Relaxed structures from a DFT study of Ba on Ge's site in GeO2 (P3121)

They can include metastable forms and reference structures, such as a clean host or a free molecule. Learned potentials proposed many of the starting structures, and made any amorphous part.

A periodic cell (BaGe23O48, charge -2), relaxed in DD-RSH-CAM with forces of up to 0.12 eV/Å left:
72
Lattice="-4.9875 -8.6387 0 -9.9751 0 0 0 0 -11.3487" pbc="T T T"
Ge -10.982 -2.36 -11.124
O -4.39 -4.247 -11.029
O -1.439 -0.764 -10.671
O -9.288 -5.031 -10.649
O -8.384 -7.497 -10.164
O -6.191 -2.439 -10.175
O -4.44 -6.757 -10.06
O -11.351 -3.571 -9.946
Ge -5.324 -3.844 -9.632
Ba -8.07 -0.01 -9.459
Ge -2.362 -0.001 -9.458
Ge -10.312 -4.796 -9.284
O -6.361 -5.07 -8.97
O -9.441 -1.89 -8.853
O -3.395 -1.145 -8.754
O -11.185 -6.197 -8.744
O -4.302 -3.609 -8.266
O -6.428 -7.874 -8.246
O -9.375 -4.399 -7.885
Ge -5.995 -6.28 -7.789
Ge -8.862 -2.764 -7.556
Ge -3.592 -2.264 -7.488
O -6.475 -0.068 -7.448
Ge -10.985 -7.094 -7.238
O -4.397 -6.543 -7.187
O -7.158 -2.622 -7.232
O -9.314 -7.053 -6.871
O -2.117 -2.77 -6.782
O -6.903 -5.865 -6.351
O -4.588 -1.602 -6.277
Ge -6.31 -1.663 -6.057
O -11.907 -6.228 -6.041
O -9.48 -2.242 -6.023
Ge -8.421 -6.257 -5.654
Ge -3.615 -6.218 -5.683
Ge -11.089 -2.263 -5.477
O -4.107 -4.668 -5.162
O -1.467 -0.629 -5.079
O -7.019 -0.461 -5.062
O -9.282 -4.954 -4.964
O -6.229 -2.874 -4.696
O -13.984 -7.377 -4.457
O -8.347 -7.364 -4.348
O -11.257 -3.299 -4.122
Ge -5.24 -4.055 -4.007
Ge -13.007 -8.637 -3.783
Ge -7.38 -8.637 -3.786
Ge -10.227 -4.581 -3.561
O -6.266 -5.339 -3.444
O -3.351 -1.279 -3.227
O -8.998 -1.255 -3.102
O -11.215 -5.762 -2.871
O -4.295 -3.684 -2.603
O -11.991 -8.18 -2.514
O -6.459 -8.006 -2.491
O -9.092 -3.967 -2.408
Ge -6.098 -6.375 -2.09
Ge -8.601 -2.418 -1.882
Ge -3.428 -2.382 -1.918
Ge -11.293 -6.976 -1.514
O -4.49 -6.404 -1.541
O -6.917 -2.412 -1.526
O -9.571 -7.036 -1.293
O -1.913 -2.776 -1.215
O -7.101 -5.868 -0.783
O -4.322 -1.583 -0.703
O -9.382 -2.098 -0.376
O -12.142 -6.018 -0.339
Ge -5.991 -1.544 -0.333
O -11.46 -8.57 -0.124
Ge -8.577 -6.375 -0.08
Ge -3.87 -5.88 -0.009

A periodic cell (BaGe23O48, charge +3, net moment 1 μB), relaxed in DD-RSH-CAM with forces of up to 0.24 eV/Å left:
72
Lattice="-4.9875 -8.6387 0 -9.9751 0 0 0 0 -11.3487" pbc="T T T"
Ge -11.19 -2.122 -11.336
Ge -8.64 -6.318 -11.246
O -1.912 -0.632 -10.833
O -9.109 -4.778 -10.648
O -4.206 -5.34 -10.391
Ge -7.023 -1.875 -10.096
O -11.247 -3.179 -9.99
Ba -14.235 -7.973 -9.913
O -8.79 -7.451 -9.95
O -6.569 -0.144 -9.797
O -5.932 -3.033 -9.587
Ge -2.86 -0.146 -9.463
Ge -10.248 -4.457 -9.398
Ge -5.133 -4.473 -9.212
O -11.207 -5.844 -9.066
O -8.44 -1.884 -9.059
O -3.706 -1.479 -8.86
O -6.276 -5.679 -8.776
O -11.766 -8.475 -8.425
O -6.678 -8.291 -8.285
O -4.04 -4.076 -7.964
O -9.425 -4.1 -7.922
Ge -11.071 -6.945 -7.765
Ge -6.297 -6.809 -7.479
Ge -8.586 -2.671 -7.478
Ge -3.608 -2.495 -7.473
O -4.631 -7.174 -7.17
O -9.516 -6.98 -7.034
O -7.032 -2.856 -6.798
O -2.038 -2.695 -6.802
O -12.059 -6.495 -6.443
O -9.471 -1.824 -6.255
O -4.558 -1.749 -6.269
O -7.105 -6.207 -6.122
Ge -13.652 -6.578 -5.854
Ge -8.759 -6.285 -5.644
Ge -6.093 -2.056 -5.583
Ge -11.059 -1.92 -5.634
O -4.374 -5.064 -5.427
O -1.576 -0.34 -5.206
O -9.156 -4.696 -5.059
O -6.714 -0.554 -5.057
O -13.738 -7.493 -4.405
O -8.784 -7.384 -4.311
O -5.888 -3.047 -4.196
O -11.152 -2.918 -4.074
Ge -5.074 -4.524 -3.973
Ge -7.616 -8.56 -3.898
Ge -12.634 -8.626 -3.732
Ge -9.911 -4.184 -3.602
O -3.389 -1.425 -3.512
O -6.257 -5.481 -3.196
O -10.993 -5.431 -3.21
O -8.512 -1.281 -3.011
O -3.637 -4.295 -2.928
Ge -2.727 -2.812 -2.809
O -6.693 -8.143 -2.506
O -11.781 -7.97 -2.402
O -8.961 -3.719 -2.241
Ge -6.205 -6.617 -1.916
Ge -11.116 -6.499 -1.877
Ge -8.5 -2.18 -1.561
O -4.561 -6.56 -1.371
O -1.736 -2.914 -1.426
O -4.238 -2.48 -1.324
O -9.591 -6.849 -1.212
O -12.085 -5.666 -0.702
Ge -3.744 -5.18 -0.722
O -4.48 -3.48 -0.6
O -7.03 -6.183 -0.477
O -7.165 -2.076 -0.46
O -9.641 -1.524 -0.423
